crystal; symmetry; case; functional; computed smallest direct gap [eV]; experimental value
wurtzite gallium(III) phosphide; P6_3mc, No. 186; -; BLYP+D3; 1.279; GaP (P63mc): band gap 2.19 eV (nanostructure, film, 10 K, photoluminescence excitation)
In2GaAlO6; P-6m2; +3% uniaxial strain along [0001]; HSE06@PBE; 3.363; -
Li2TiO3; C2/c; on the lattice of Li2ZrO3; DFT-PBEsol; 2.243; -
MgPbGe2N4; Cm, No. 8; -; rev-vdW-DF2; 1.324; -